compound & space group & system & experiment & functional & result \\
\hline
rhombohedral MgSc2N & R-3m & - & - & MACE-MPA-0 (machine-learned potential) & compression modulus 68 GPa \\
Mg3NSb & Pm-3m & on the lattice of Mg3NBi & Mg3NSb (Pm-3m): smallest direct gap 1.3 eV (film, 295 K, optical absorption onset) & r2SCAN meta-GGA & calculated bandgap energy 1.15 eV \\